Calculated properties

## CsRbSn2O3 [R-3m], N substituting for O, 1 in 12
r2SCAN meta-GGA results
cell spin magnetic moment: 0.926 μB
maximum spin magnetic moment on a single atom: 0.399 μB

## SnTaNbO₆ [Cm, monoclinic], (010) slab, 5.8 Å film
HSEsol results
electron affinity χ: 3.65 eV

## La₄PSbAs₂ [Cmmm, orthorhombic]
SevenNet-l3i5 (machine-learned potential) results
average volume per atom: 30.5 A^3/atom

## ScAgTe₂ [P2/m, monoclinic], neutral Ag on the Te site (site 2 of 2), 32-atom cell
HSE06 hybrid DFT results
calculated maximum bandgap in the neighbourhood of the Fermi energy: 1.268 eV
calculated occupied-unoccupied gap: 0.000 eV

## NaBTiO₄ [I4̄, tetragonal]
HISS results
calculated minimum direct energy gap: 6.822 eV

## BaIr4Ge6 [I-42m]
HSE12 results
calculated band-gap energy: 0.00 eV

## Cu2HgGeSe2Te2 [Fmm2], (110) surface, 6.0 Å film
r2SCAN+SOC results
calculated band-gap energy: 0.71 eV

## orthorhombic Cu2GeSe3 [Imm2]
HSE06 hybrid DFT results
remark: doubtful: the average over energy may be far from the value at the Fermi level itself, and can even change the other way
DOS within ~0.4 eV of EF: 0.048 states/eV per atom

## La₂ScZn₃Ga₄ [C222, orthorhombic], Ag replacing Zn (4-fold site), 1 in 9
PET-OMAD-S (machine-learned potential) results
ΔE_sub: 0.04 eV

## TiNiSi [P6̄2m, hexagonal]
r2SCAN meta-GGA results
average volume per atom: 12.9 A^3/atom
expt.: TiNiSi (Pnma): volume 13.19 Å³/atom (diffraction)

## AlICl6 [P21], Br substituting for I, 1 in 6
r2SCAN+D3(BJ) results
unit-cell edge length a: 6.052 Å
unit-cell parameter b: 10.89 Å
c: 7.000 Å
average of the 2 shortest interatomic distances from the doping site: 2.197 Å
relative change in volume per atom: -0.967 %

## Na₂PdH₆ [Fm3̄m, cubic], (111) slab, 16.7 Å film
DFT (PBEsol) results
electron affinity χ: 2.71 eV